DFT results

## RbN2 [I4/mmm], +1.5% biaxial strain in the (100) plane, other dimensions held
r²SCAN results
calculated bandgap energy: 0.0 eV

## Pb3Sn2Se2Te3 [#107], uniaxially strained by -3% along [110]
r²SCAN results
calculated bandgap energy: 0.3 eV

## Sc2InN3 [#164]
GGA-PBEsol results
calculated bandgap energy: 1.0 eV

## MgZnO2 [P3m1], -2.4% uniaxial strain along [11-20]
GW (G₀W₀@PBE) results
calculated bandgap energy: 3.2 eV
experimental value: Mg0.5Zn0.5O (alloy): band gap 4.5 eV (film)

## Ba2PbTiO6 [#225]
PBE0 results
calculated bandgap energy: 3.3 eV

## SnSi2O6 [#21], cell parameters taken from GeSi2O6
PBE0 results
calculated bandgap energy: 6.0 eV

## ordered Zr0.5Ti0.5Si [#11], (001) biaxial strain, ε = -0.8%
GGA-PBE results
calculated bandgap energy: 0.0 eV

## AlInN2 [R-3m]
GGA-PBEsol results
calculated bandgap energy: 1.9 eV
experimental value: Al0.5In0.5N (alloy, wurtzite, P63mc): optical gap 2.56 eV (film, sputtered on sapphire, degenerate n-type 10^20-10^21 cm-3, Burstein-Moss shifted)

## BaYAgCuO5 [#99], (001) biaxial strain, ε = -1%
GGA-PBE results
calculated bandgap energy: 0.0 eV

## LaY2LuO6 [#156], uniaxially strained by +4.5% along [0001]
GGA-PBE results
calculated bandgap energy: 3.9 eV

## zinc-blende InP, +1% equibiaxial strain in (001), other strain components zero
HSE06@PBE results
calculated bandgap energy: 0.9 eV
experimental value: unstrained InP (sphalerite, F-43m): band gap 1.35 eV (at Γ)

## Ge2NbSbTe5 [#156]
HSEsol results
calculated bandgap energy: 0.0 eV

## SnGeO4 [Cmmm], +0.75% uniaxial strain along [010]
PW91 results
calculated bandgap energy: 0.6 eV

## ordered Cd0.5Hg0.5Se [#115]
HSE results
calculated bandgap energy: 0.7 eV

## Na2F3 [R-3c]
r²SCAN results
calculated bandgap energy: 0.0 eV

## cubic vacancy-ordered double perovskite Rb2TeI6
HSE06@PBE results
calculated bandgap energy: 1.9 eV
experimental value: Rb2TeI6 (P4/mnc): optical gap 1.46 eV (300 K, diffuse reflectance)